hexagonal Mo<sub>3</sub>Mg<sub>2</sub>O<sub>8</sub> [P6<sub>3</sub>mc]
functional: HSE06
average volume per atom: 11 Å^3/atom
lab value: volume 10.93 Å³/atom (293 K, diffraction)

orthorhombic BiAgI<sub>4</sub> [Imma]
functional: r2SCAN
total magnetic moment per atom: 0.0 Bohr magnetons per atom

hexagonal TaZn<sub>2</sub>N<sub>3</sub> [P6<sub>3</sub>mc]
functional: r2SCAN
ρ: 7.81 g/cm³
energy relative to competing phases: 11 meV per atom
cohesion energy: 4.89 eV atom⁻¹

(010) orthorhombic AlSc<sub>2</sub>B<sub>2</sub> surface [Cmmm]
functional: r2SCAN
remark: on the Sc side of (010), C next to Sc, H to B and Sc
CH<sub>4</sub> dissociation barrier starting from the gas-phase molecule at the r2SCAN level: 0.64 eV
r2SCAN final-state (FS) energy of CH<sub>4</sub> split into neighbouring adsorbates: -0.49 eV
E<sub>TS</sub>(CH<sub>4</sub> dissociation, r²SCAN): 0.64 eV

triclinic Rh<sub>6</sub>Ni<sub>5</sub> [P-1]
functional: r2SCAN
remark: 77% if the elements aren't told apart
fractional area of the dominant set of symmetry-equivalent faces on the Wulff polyhedron: 20 %

(110) L12 Ni<sub>3</sub>Mn surface
functional: r2SCAN
surface energy γ: 2.5 J/m²

hexagonal Zr<sub>5</sub>Ge<sub>3</sub> [P6<sub>3</sub>/mcm]
functional: r²SCAN+rVV10
average volume per atom: 20 Å^3/atom

monoclinic Ga<sub>11</sub>VNb<sub>18</sub> [C2]
functional: r2SCAN
shear modulus G: 98 GPa
Young's modulus (Y): 248 GPa

HfZr [P-6m2], (0001) surface
functional: LDA
surface energy γ: 1.9 J/m²

rock-salt ScSb
functional: r²SCAN+rVV10, Reuss's bound at 300 K
bulk modulus in the Reuss approximation at T = 300 K from the r2SCAN meta-GGA: 69.9 GPa
lab value: bulk modulus 58 GPa (powder, synchrotron X-ray diffraction under pressure)

rhombohedral BiAsTeSe<sub>2</sub> [R3m]
functional: r²SCAN+rVV10
ΔE<sub>f</sub>: -0.2 eV atom⁻¹

rhombohedral SnTi<sub>16</sub>Zn<sub>15</sub>O<sub>48</sub> [R3]
functional: r²SCANh
ΔE<sub>f</sub>: -2.6 eV atom⁻¹

(221) orthorhombic Ga<sub>5</sub>Ge surface [Cmmm]
functional: r2SCAN
surface energy γ: 0.3 J/m²

tetragonal CrPdSbO<sub>6</sub> [P4<sub>2</sub>nm]
functional: r2SCAN
K<sub>0</sub>: 223 GPa

CaF2-type CoSi<sub>2</sub>
functional: PBEsol
total magnetic moment per atom: 0.0 Bohr magnetons per atom

tetragonal TaIrO<sub>4</sub> [I4<sub>1</sub>md]
functional: r2SCAN
K<sub>0</sub>: 265 GPa

orthorhombic PtZr [Cmcm]
functional: r²SCAN+rVV10
ρ: 12.54 g/cm³
energy relative to competing phases: -131 meV per atom
cohesion energy: 7.24 eV atom⁻¹
DOS at the Fermi level: 0.37 per eV per atom

(100) orthorhombic Zn<sub>2</sub>CdTe<sub>3</sub> surface [Imm2]
functional: r²SCAN+rVV10
ionisation energy: 5.4 eV

W3Re [Pm-3n], (111) surface
functional: r2SCAN
surface energy γ: 3.7 J/m²

10H-SiC [P3m1]
functional: r2SCAN
ΔE<sub>f</sub>: -0.3 eV atom⁻¹
lab value: SiC (β, F-43m): formation enthalpy -65.27 kJ/mol (298.15 K)

tetragonal AlInZnTe<sub>4</sub> [I-4]
functional: the study of doping limits (r²SCAN, against HSE06's band edges)
E<sub>CBM</sub> − E<sub>pin</sub> for n-type doping: 0.36 eV
p-type doping limit relative to the valence band maximum: 0.60 eV
max(n-type doping limit below CBM, p-type doping limit above VBM): 0.60 eV

La31Sc [Pm-3m]
functional: r2SCAN
largest site-resolved magnetic moment: 0.88 μB
J<sub>s</sub>: 0.00 T
absolute spin polarisation at the Fermi level: 0.00 %
lowest energy among non-FM spin configurations, referenced to FM: -72 meV per magnetic atom

ZnAs2 [P21/c]
functional: r2SCAN
K<sub>0</sub>: 60 GPa
lab value: bulk modulus 56 GPa

ThFe5 [P6/mmm]
functional: r2SCAN
total magnetic moment per atom: 1.9 Bohr magnetons per atom